Calculated properties

Within HSE06@PBE, Ga8Te4Se3S in P3m1 is found to have a calculated widest gap near the Fermi level of 0.812 eV and a calculated gap between filled and empty levels of 0.812 eV. Within DFT (PBE), the (11-20) facet of 1H-CaAlSi (film 10.5 angstroms in thickness) is found to have a work function of 4.09 eV. wurtzite InP was studied in PET-OMAD-S (machine-learned potential), where its volume equals 25.4 Å³/atom. As measured, InP (F-43m) has a volume of 25.27 Å³/atom (diffraction). Ga1 In1 P2 in No. 6 was studied in DFT (PBE) (remark: doubtful: it includes the strain energy of another functional's geometry), where its formation energy equals -0.30 eV/atom. Within DFT (PBE), the (0001) facet of alpha-quartz BeF$_{2}$ in No. 152 (film 10.6 angstroms in thickness) is found to have an ionization energy of 9.62 eV. Within MS2, the (100) surface of ScNbSi2 in Pmn21 (3.7 Å film) (remark: doubtful: it includes the strain energy of another functional's geometry) is found to have a surface energy of 1.87 J/m2. Within DFT (PBE), the (001) facet of FeSi-type ReSi (film 9.5 angstroms in thickness) is found to have a work function of 4.70 eV. Within GW (G0W0@PBE), Al3 O6 Y1 in No. 146 is found to have a calculated band gap of 7.49 eV.